Computed values

| compound | symmetry | theory | remark | result | measured |
|---|---|---|---|---|---|
| rhombohedral Cl₄CsMn | R3̄, #148 | r²SCAN+U+rVV10 | - | shear modulus 12 GPa; Young's modulus 29 GPa | - |
| rhombohedral Be₄C₃Ta | R3̄m, #166 | r2SCAN meta-GGA | - | magnetic moment 0.0 μB/atom | - |
| hexagonal CuS₂Ta | P6₃mc, #186 | r²SCAN+rVV10 | - | volume 16 Å³/atom | - |
| tetragonal Ba₆Ni₂O₉ | I4/m, #87 | r²SCAN+U | - | magnetic moment 0.0 μB/atom | - |
| tetragonal FeLiO₂ | P4₁2₁2, #92 | r2SCAN meta-GGA | - | formation energy -1.9 eV/atom | FeLiO2 (alloy, Fm-3m): formation enthalpy = -750.7 kJ/mol (solution calorimetry) |
| monoclinic Ca₂N₅PW | Cc, #9 | DD-r²SCANH with spin-orbit coupling | - | excess of the least direct gap over the band gap by DD-r2SCANH 0.17 eV | - |
| cubic Ca₂Si | - | evGW0 | - | theoretical band gap 1.4 eV | Ca2Si (Pnma): band gap = 0.9 eV (298 K, from conductivity slope or optical absorption edge, not stated which) |
| K2MoF6 | C2/m | r²SCAN+U | the magnetic order is undecided | largest atomic moment 1.09 μB; magnetisation 0.14 T; lead of parallel spins over the best other order 0.0 meV per magnetic atom | - |